Calculated properties

At the PBEsol level, Rh2Co5RuNi4 (Cm) (remark: doubtful: it relaxed to a cell whose proportions differ from the given one's by over 8%) shows a calculated electronic band gap of 0.00 eV.

At the r2SCAN level, a Na atom occupying a Ti lattice site in TiO$_{2}$-II (Pbcn) (1/8 substitution) shows a calculated maximum bandgap in the neighbourhood of the Fermi energy of 1.819 eV and a calculated HOMO-LUMO energy gap ΔE$_{HL}$ of 0.826 eV. Experiment gives TiO2 (Pbcn) a band gap of 3.18 eV (powder, nanostructure, valence-loss EELS and UV-VIS diffuse reflectance).

At the PBEsol+D3(BJ) level, a Zn atom occupying a Si lattice site in α-cristobalite SiO$_{2}$ (P4$_{1}$2$_{1}$2) (1/8 substitution) shows a net magnetic moment of the simulation cell (spin only) of 2 Bohr magnetons and a maximum local spin moment of 0.309 Bohr magnetons.

At the HSE06 level, Cu$_{2}$BaSe$_{2}$ (P$\bar{3}$m1) shows a cell parameter a of 4.273 Å, a unit cell dimension c of 7.316 Å, a crystal density of 6.062 g/cm3, a mean distance to the closest neighbouring atom of 2.660 Å and a min. internuclear distance of 2.522 Å.

According to r2SCAN+rVV10, Co substituting for Ni in SrNiCuZn (R3m) (1 in 8) (remark: doubtful: it includes the strain energy of another functional's geometry) has a ΔE$_{sub}$ of 1.02 eV.

At the HSE06 level, CuAgAl₂Te₄ (I4̄) shows a Hill-averaged shear modulus G$_{H}$ of 21.55 GPa, a polycrystalline Young's modulus (Hill) of 55.98 GPa, an energy of mixing ΔE$_{mix}$ (reference states: CuAlTe$_{2}$ and AgAlTe$_{2}$, both in space group I$\bar{4}$2d) of 5.96 meV/atom, a ν$_{VRH}$ of 0.299, a longitudinal acoustic velocity (polycrystalline average) of 3.786 km/s and a transverse wave speed c$_{T}$ in a polycrystalline solid of 2.027 km/s.

At the HSE06 level, a Pd atom occupying an Ir lattice site in IrAs$_{3}$ (Im$\bar{3}$) (1/8 substitution) shows a calculated HOMO-LUMO energy gap ΔE$_{HL}$ of 0.000 eV.

At the HSE12 level, the (100) face of Cd$_{2}$MgSSe$_{2}$ (Imm2) (12.6 Å thick layer) shows an E$_{vac}$ − E$_{CBM}$ of 3.75 eV.

According to MS-B86bl, a neutral interstitial H atom in cubic spinel Cr$_{2}$CuO$_{4}$ (supercell size: 28 atoms) has a mean density of states in a window of roughly ±0.4 eV centred on E$_{F}$ of 0.381 states/eV per atom, a spin polarisation near the Fermi level of 99.03 %, a net magnetic moment of the simulation cell (spin only) of 21 Bohr magnetons and a maximum local spin moment of 2.787 Bohr magnetons.

According to PBEsol, Br substituting for S (next to 2 Sn and 1 Zr) in a sheet of ZrSnS2Te2 (1 in 12) has a ΔE$_{sub}$ of -0.52 eV.

At the r2SCAN level, a Zn atom occupying a Mg lattice site in PtMgBa$_{2}$O$_{6}$ (Fm$\bar{3}$m) (1/4 substitution) shows a ΔE$_{sub}$ of 3.09 eV.

According to r2SCAN, a thin (110)-oriented layer of CoIr$_{2}$Ge$_{4}$ (around 10 Å in thickness, indices relative to the ordered structure's axes, outermost Ge exchanged for Si) has a mean density of states in a window of roughly ±0.2 eV centred on E$_{F}$ of 0.596 states/eV per atom.

At the r2SCAN+SOC level, the (110) surface of WRu5Al4 (P4/mmm) (8.4 Å film) shows a mean density of states in a window of roughly ±0.2 eV centred on E$_{F}$ of 0.763 states/eV per atom.

According to HISS, the (101) face of In$_{3}$La$_{5}$ (I4/mcm) (11.0 Å thick layer) has a calculated electronic band gap of 0.00 eV.

At the r2SCAN+D3(BJ) level, an ultrathin sheet of TaTe$_{2}$ (P$\bar{6}$m2) (2 monolayers) shows a cleaving energy of 0.46 J/m2.

According to rev-vdW-DF2, Sr2Ag (C2/m) (remark: doubtful: it includes the strain energy of another functional's geometry) has a ΔH$_{f}$ of -0.21 eV atom⁻¹.

At the PET-OMAD-S (machine-learned potential) level, an As atom occupying a Sb lattice site (site 2 of 3) in PdRh$_{3}$Ba$_{2}$Sb$_{4}$ (C222) (1/12 substitution) shows a ΔE$_{sub}$ of 0.04 eV.

At the r2SCAN level, a Ta atom occupying a Ti lattice site in ZnNiPtTi (I$\bar{4}$m2) (1/8 substitution) shows a ΔE$_{sub}$ of 1.10 eV.

At the HSE06 level, Zn$_{8}$S$_{5}$SeTe$_{2}$ (P3m1) shows a calculated maximum bandgap in the neighbourhood of the Fermi energy of 1.254 eV and a calculated HOMO-LUMO energy gap ΔE$_{HL}$ of 1.254 eV.

At the r2SCAN level, the neutral Sn self-interstitial in SnCd$_{6}$O$_{8}$ (Fm$\bar{3}$m) (supercell size: 30 atoms) shows a largest atomic shift in the host crystal of 0.101 Å.

According to r2SCAN+rVV10, Bi$_{4}$Sb$_{2}$Se$_{4}$Te$_{5}$ (Cm) (remark: doubtful: it includes the strain energy of another functional's geometry) has a ΔH$_{f}$ of -0.27 eV atom⁻¹.

At the r2SCAN+rVV10 level, the (11-20) surface of RbFeO6I (P312) (5.0 Å film) (remark: doubtful: it includes the strain energy of another functional's geometry) shows a surface energy σ of 0.77 J/m2.

According to HSE06, the (10$\bar{1}$0) face of ZnRh$_{2}$Y$_{3}$Mg$_{3}$ (P$\bar{6}$2m) (6.4 Å thick layer) has a calculated electronic band gap of 0.00 eV.

At the PBEsol level, the (010) face of SnPb$_{4}$STe$_{4}$ (Cm) (4.6 Å thick layer) shows a calculated lowest direct band-gap energy E$_{dir}$ of 1.130 eV.

At the PET-OMat-S (machine-learned potential) level, neutral antisite Ba on the Si sublattice in trigonal BaSi$_{2}$ (Si-rich environment, 54 atoms per supercell) shows an E$_{f}$ of 3.75 eV.

According to MACE-MPA-0 (machine-learned potential), SnMo$_{2}$V$_{3}$ (Cmmm) has a volume per atom of 15.2 A^3/atom.

At the BEEF-vdW level, neutral antisite Al on the Co sublattice in AlCo$_{2}$Mo (Fm$\bar{3}$m) (pure-element reservoirs, 32-atom supercell) (remark: doubtful) shows an E$_{f}$ of 0.66 eV.

At the HSE06 level, a P atom occupying an As lattice site in AlNa$_{3}$As$_{2}$ (Ibam) (1/16 substitution) (remark: doubtful: it includes the strain energy of another functional's geometry) shows a ΔE$_{sub}$ of 0.05 eV.

According to PBEsol, the (10$\bar{1}$0) face of In$_{6}$NiMgSr$_{2}$ (P$\bar{3}$m1) (17.9 Å thick layer) (remark: doubtful) has a mean density of states in a window of roughly ±0.2 eV centred on E$_{F}$ of 0.546 states/eV per atom.

At the vdW-DF-C09 level, ordered As$_{2}$Te$_{1.5}$S$_{1.5}$ (Cm) (remark: doubtful) shows an electron band mass of 0.25 m_e.

At the HSE06 level, the (10$\bar{1}$0) face of GaY$_{6}$As$_{2}$ (P$\bar{6}$2m) (20.3 Å thick layer) (remark: doubtful: it includes the strain energy of another functional's geometry) shows a surface energy σ of 0.63 J/m2.

According to LDA, a neutral Ag-on-Te antisite in Sc6AgTe2 (P-62m) (27-atom cell) has a mean density of states in a window of roughly ±0.4 eV centred on E$_{F}$ of 1.303 states/eV per atom.